Computed values

In the lab, Fe (Im-3m) shows a volume of 11.73 Å³/atom (diffraction). PBEsol predicts that α-iron has a mean atomic volume of 10.8 A^3/atom. SCAN predicts that MnCo [Pm-3m] has a mean atomic volume of 11.4 A^3/atom.